GGA-PBE predicts that an atomically thin sheet of Sn2Ge3S7Se3 (remark: doubtful) has a conduction band minimum below the vacuum level of 5.5 eV.
revPBE predicts that an atomically thin sheet of TaHf3TeSe7 (remark: doubtful) has an electron work function of 4.8 eV.
GGA-PBEsol predicts that substitutional Pb on the Bi site (Pb_Bi) in Bi2O2Se (No. 139) (x_Pb = 10%) (remark: doubtful: the moment doesn't fit the electron count, so bands are partly filled on this k-mesh) has a total magnetization of the cell of 0.778 Bohr magnetons and a highest spin magnetic moment among all atomic sites of 0.072 Bohr magnetons.
rev-vdW-DF2 predicts that an atomically thin sheet of MoSeTe (No. 186) (3 layers thick) has an energy of cleavage of 0.5 J/m2.
Stillinger-Weber (force field) gives the β-HgS (110) surface (No. 216) (12.5 Å thick layer) a γ_surf of 0.7 J/m2.
GGA-PBEsol gives LiNa3O2 (No. 224) a calculated density of 2.328 g/cm3, an average nearest-neighbour interatomic distance of 2.321 Å, a unit-cell parameter a of 5.359 Å, a mean nearest-neighbour (NN) distance of sodium for a coordination number of 4 of 2.321 Å and a mean nearest-neighbour (NN) distance of lithium for a coordination number of 4 of 2.321 Å.
rev-vdW-DF2 gives a neutral Mo antisite on the Ta site (Mo_Ta) in TaMoTe4 (No. 187) (24-atom supercell, referenced to the pure elements) (remark: doubtful: the cells may differ in a second way, such as a distortion that only some of them made, so their differences needn't come from the stated change) an E_f of 0.1 eV.
GGA-PBEsol predicts that InAl7Sb7As (No. 8) has a reciprocal of the direction-averaged inverse hole effective mass of 0.161 mₑ and an energy of mixing ΔE_mix (reference states: In8Sb7As and Al8Sb7As, both in space group Fmm2) of 2.246 meV per atom.
HSE06@PBE gives the (010) surface of Ga3P2As (Imm2) (17.5 Å film) a conduction band minimum below the vacuum level of 4.0 eV.
GGA-PBE gives a neutral Al vacancy (next to 2 Al, 4 Ni and 4 Ru) in RuNiAl3 (I4mm) (25-atom cell, from the pure elements) an E_f of 3.0 eV.
HSE06@PBE gives the WZ InP (10-10) surface (10.8 Å thick layer) a valence band maximum below the vacuum level of 5.5 eV. Measurements on InP (phase not stated) find an ionisation energy of 5.69 eV (photothreshold).
r²SCAN predicts that substitutional B on the Si site (B_Si) in WSiC2 (No. 160) (1 out of 7) has a DOS within ~0.4 eV of EF of 0.313 states/eV per atom.
GGA-PBEsol gives the neutral Ti self-interstitial (Ti_i) in tetragonal TiPbO3 (30-site supercell) a computed largest eigenvalue gap in the neighborhood of the Fermi level of 1.576 eV and a computed energy gap between occupied and unoccupied states of 0.000 eV.
GGA-PBEsol gives the Cu5Ni (010) surface (No. 12) (3.8 Å thick layer) a γ_surf of 2.0 J/m2.
HSE06 gives a neutral Sn monovacancy (V_Sn) (site 1 of 3) in Sn3Ge5 (No. 156) (32-site supercell) (remark: doubtful: the moment doesn't fit the electron count, so bands are partly filled on this k-mesh) a computed energy gap between occupied and unoccupied states of 0.000 eV, a total magnetization of the cell of 0.981 Bohr magnetons and a highest spin magnetic moment among all atomic sites of 0.141 Bohr magnetons.
HSE06@PBE gives MgSn2Pb2Se3Te2 (Cm) a computed bandgap energy of 0.7 eV.
PBE+D3(BJ) predicts that MoTe4Br (No. 2) has a computed largest eigenvalue gap in the neighborhood of the Fermi level of 0.719 eV and a computed energy gap between occupied and unoccupied states of 0.719 eV.
PET-OMAD-S (machine-learned potential) predicts that Hf (No. 191) has a V/N of 21 Å3/atom. As measured, Hf (P63/mmc) has a volume of 22.38 Å³/atom (diffraction).
GGA-PBEsol gives the (10-10) surface of wurtzite AlN (P63mc) (16.2 Å film) a valence band maximum below the vacuum level of 5.7 eV. Measurements on AlN (P63mc) find an ionisation energy of 9.5 eV (air-exposed epitaxial film, unchanged after sputter and anneal, synchrotron ARUPS).
GGA-PBE predicts that zinc-blende GaN (F-43m) has a computed Eg^dir of 1.880 eV. In experiments on GaN (F-43m), the band gap is 3.28 eV (zinc blende, direct).
GGA-PBE gives the MoVN2 (11-20) surface (No. 187) (5.6 Å thick layer) a DOS within ~0.2 eV of EF of 0.723 states/eV per atom.
PET-OMat-S (machine-learned potential) predicts that Sn substituting for Al (site 1 of 2) in In4Al2As5Sb (P1) (1 in 4) has a ΔE_sub of 0.8 eV.
LDA gives GeSb2Se2Te2 (No. 160) a V/N of 27 Å3/atom.
GGA-PBE gives ZnCd2S3 (No. 156) a unit-cell parameter a of 4.070 Å and a unit-cell parameter c of 10.05 Å.